DFT results

Formula  Space group  Theory  Formation enthalpy [eV/atom]  experiment
SnMoN  P-3, trigonal  r2SCAN+rVV10  -0.31  -
MgGeBi2  R-3m, rhombohedral  r2SCAN+rVV10  -0.04  -
Ba2CaY2C3  P21/m  r2SCAN  -0.24  -
ThVO4  Cmc21, orthorhombic  HSE06  -3.24  -
Ga6B  P63/mcm, hexagonal  r2SCAN  0.28  -
iron monoxide  I4/mmm, tetragonal  r2SCAN+U  -1.42  FeO (Fm-3m): formation enthalpy -272 kJ/mol, or -1.41 eV/atom (powder, tabulated thermochemical value)
TiTaMoAu  P4/nmm, tetragonal  r2SCAN  -0.25  -
Ni2PdSnO5  P1, triclinic  r2SCAN+U+rVV10  -1.28  -
Ni2SnO5  P2/c, monoclinic  r2SCAN+U+rVV10  -1.22  -
PtAlNbO6  Pna21, orthorhombic  r2SCAN  -2.15  -
NbP2Se7  Pmc21, orthorhombic  r2SCAN+rVV10  -0.36  -
Al3O4(OH)  Cc  r2SCAN  -2.77  -
Cr(BF4)F2  R3m, rhombohedral  r2SCAN+U  -2.94  -
Y2ScH6  Immm, orthorhombic  r2SCAN  -0.76  -
Mg2InRuO6  R3, rhombohedral  r2SCAN  -2.02  -
CuAlSn2  Cmmm, orthorhombic  r2SCAN  -0.03  -
Sr4ScO5  I4/m  r2SCAN  -3.01  -
Ta3Ir3Bi2  Cm, monoclinic  r2SCAN+rVV10  -0.44  -
RuTl3H6  R-3m  r2SCAN  0.23  -
La2WO5(O2)  P21, monoclinic  r2SCAN+rVV10  -2.86  -
In2SbSe5  C2/m, monoclinic  r2SCAN+rVV10  -0.51  -
Ni2HfZrS6  P3m1  r2SCAN+rVV10  -1.22  -
La2AlO4  I4/mmm  r2SCAN  -3.44  -
FeScGeSe5  P-1  r2SCAN+rVV10  -0.78  -